First-principles data

With HSE06, we obtain for Ca3Au2Zn2Sb4 in P-3m1, No. 164 (-2.4% biaxial strain in the (0001) plane) a density of states within about 0.4 eV of the Fermi level of 0.110 states/eV per atom.

With LDA, we obtain for Hf6CoGa2 in P-62m a density of states within about 0.2 eV of the Fermi level of 1.075 states/eV per atom.

With PBEsol, we obtain for V3WSi2C6 in P3m1 (P3m1 order with 33% unlike pairs) a volume of 11.2 Å³ per atom.

With rVV10, we obtain for CBr2Se4 in Pna21, No. 33 (at 0.5 GPa) a lowest optical phonon at the zone centre (negative if imaginary) of 17.44 cm⁻¹.

Calculations on Mo3S4Se2 in Cm, No. 8 (+3% biaxial strain in the (001) plane) with OFR2 yield a calculated band gap of 0.97 eV.

Calculations on Mg2Ti2Ir2InAl in P-4m2 (+1% biaxial strain in the (001) plane, other dimensions held) with PBEsol yield a hole mass (harmonic mean over directions) of 0.687 m_e, a median energy of the optical transitions of 2.315 eV, an energy relative to the unstrained cell of 2.860 meV/atom and a mean in-plane stress, positive in tension of 3.084 GPa.

With HSE06, we obtain for AuAg in Pm-3m, No. 221 a density of states within about 0.2 eV of the Fermi level of 0.236 states/eV per atom and a mean Fermi velocity of 15.62 10⁵ m/s.

With PET-MAD-S 1.6 (machine-learned potential), we obtain for Pt3AgIn2 in P4/mmm, No. 123 a volume of 17.1 Å³ per atom.

With OFR2, we obtain for Mn2Cu9Sb in P4/mmm, No. 123 (at 4.5 GPa) a net magnetic moment of 0.70 μB per atom.

With PET-OMat-S+D3(BJ) (machine-learned potential), we obtain for C2H7ClN4O5 in P21/c, No. 14 a lowest optical phonon at the zone centre (negative if imaginary) of 52.77 cm⁻¹.

With PET-MAD-S 1.6 (machine-learned potential), we obtain for Pb4STe3 in R-3m (+3% biaxial strain in the (0001) plane, other dimensions held) an energy relative to the unstrained cell of 16.34 meV/atom and a mean in-plane stress, positive in tension of 2.493 GPa.

Calculations on PbGeGa2F10 in C2, No. 5 with PBEsol yield a volume of 14.8 Å³ per atom.

Calculations on Nb5Cr in Cmmm, No. 65 with PET-OMat-S (machine-learned potential) yield a formation energy of 0.07 eV per atom.

Calculations on NaUN4 in R-3m, No. 166 with HSE06 yield a density of states within about 0.2 eV of the Fermi level of 0.462 states/eV per atom.

With r2SCAN, we obtain for Zr4AsSe5 in C2/m a formation energy of -1.51 eV per atom.

With HSE06, we obtain for NiAuAgSn2 in P3m1, No. 156 (on the lattice of PdAuAgSn2) a density of states within about 0.2 eV of the Fermi level of 0.267 states/eV per atom.

Calculations on ZnY2SiN4 in I-42m, No. 121 with SevenNet-0 (machine-learned potential) yield a shear modulus (Hill average) of 32.35 GPa, a Young's modulus (Hill average) of 89.20 GPa, an elastic constant C11 of 182.0 GPa, an elastic constant C12 of 108.3 GPa, an elastic constant C13 of 107.1 GPa and an elastic constant C33 of 124.3 GPa.

With LDA, we obtain for SnWSSe3 in Pm, No. 6 (remark: doubtful: it includes the strain energy of another functional's geometry) a formation energy of -0.34 eV per atom.

With TASK, we obtain for Y2ScAlN4 in Pmm2, No. 25 a mean electron effective mass of 0.32 electron masses.

With r2SCAN, we obtain for CaIn2 in P63/mmc, No. 194 a volume of 27.1 Å³ per atom.

With HSE06, we obtain for Ag5Zn4Al in P4/mmm, No. 123 a calculated band gap of 0.00 eV.

With PBEsol, we obtain for InGa4AlP6 in Pmm2, No. 25 (remark: doubtful) a mean electron effective mass of 0.32 electron masses.

Calculations on Ti2AsPSe8 in C2/m (-1.2% biaxial strain in the (001) plane) with mBEEF yield a density of states within about 0.4 eV of the Fermi level of 0.329 states/eV per atom.

With PBEsol, we obtain for LaAuGa2Al4 in P4/mmm, No. 123 a lowest optical phonon at the zone centre (negative if imaginary) of 69.22 cm⁻¹.

Calculations on V3GeN in Cmcm, No. 63 (+1.2% biaxial strain in the (001) plane) with r2SCAN yield a density of states within about 0.2 eV of the Fermi level of 0.709 states/eV per atom, an energy relative to the unstrained cell of 2.724 meV/atom and a mean in-plane stress, positive in tension of 3.048 GPa.

With r2SCAN, we obtain for Li12As2BiP in Imm2, No. 44 (-3.6% uniaxial strain along [010]) (remark: doubtful) a hole mass (harmonic mean over directions) of 0.466 m_e.

Calculations on LiCd2GaSe3S in Cc with PET-OMat-S+D3(BJ) (machine-learned potential) yield a transverse speed of sound in a polycrystal of 1.775 km/s and an elastic Debye temperature of 203.8 K.

With r2SCAN, we obtain for WNb2Ge2Si4 in C2/m, No. 12 (+1% uniaxial strain along [001]) a longest distance from W to its first shell of neighbours of 2.759 Å and a mean transverse strain of -0.208 %.

Calculations on ilmenite-type MnGeO3 with r2SCAN yield a volume of 10.4 Å³ per atom. Measurements on MnGeO3 (Pbca) find a volume of 12.07 Å³/atom (diffraction).

Calculations on SrGeS2 in P4/mmm, No. 123 with LDA yield an elastic constant C13 of 17.01 GPa, an elastic constant C33 of 158.5 GPa, an elastic constant C44 of 19.46 GPa, a Poisson's ratio (Hill average) of 0.261, a longitudinal speed of sound in a polycrystal of 5.237 km/s and a transverse speed of sound in a polycrystal of 2.980 km/s.

Calculations on SrNiRuSn2 in P4/nmm, No. 129 with PBEsol yield a volume of 21.2 Å³ per atom.

With MACE-MPA-0 (machine-learned potential), we obtain for Ir6NiRu in Cmmm, No. 65 (+1.2% biaxial strain in the (001) plane) an energy relative to the unstrained cell of 9.065 meV/atom and a mean in-plane stress, positive in tension of 8.489 GPa.